According to r2SCAN+D3(BJ), monoclinic C8H8BrNS2 (P2_1) has an E_form of -0.1 eV per atom.
At the r2SCAN level, CdGaAsSe (R3m) shows an E_form of -0.6 eV per atom.
According to r2SCAN, rhombohedral Ni3Te4 (R-3m) has an E_form of -0.1 eV per atom.
According to AM05, cubic LiMn3C (Pm-3m) (remark: doubtful: it includes the strain energy of another functional's geometry) has an E_form of 0.2 eV per atom.
According to r2SCAN, monoclinic TaPt2Se4STe (Cm) has an E_form of -0.5 eV per atom.
According to HSE06, monoclinic K4Au4SnSi (C2) (remark: doubtful: it includes the strain energy of another functional's geometry) has an E_form of -0.2 eV per atom.
At the r2SCAN+rVV10 level, cubic BaSrHgGe (F-43m) (remark: doubtful: it includes the strain energy of another functional's geometry) shows an E_form of -0.7 eV per atom.
At the PET-MAD-S 1.6 (machine-learned potential) level, monoclinic RbLiH2Br2Cl2 (C2) (C2 chemical order, 44% hetero-pairs) (remark: doubtful: it relaxed to a cell whose proportions differ from the given one's by over 8%) shows an E_form of -1.3 eV per atom.
At the LDA level, rhombohedral ordered PbS0.25Se0.75 (R-3m) (remark: doubtful: it includes the strain energy of another functional's geometry) shows an E_form of -0.5 eV per atom.
At the PBEsol level, tetragonal Hf4ZrC4 (I4/m) shows an E_form of -0.9 eV per atom.
At the r2SCAN level, orthorhombic Rb2AgCl (Cmcm) shows an E_form of -1.0 eV per atom.
According to optB88-vdW, MoSe2 (C2/m) (remark: doubtful: it includes the strain energy of another functional's geometry) has an E_form of -0.6 eV per atom. Measurements on MoSe2 (P63/mmc) find a formation enthalpy of -234.2 kJ/mol (powder, 298.15 K, fluorine-combustion calorimetry).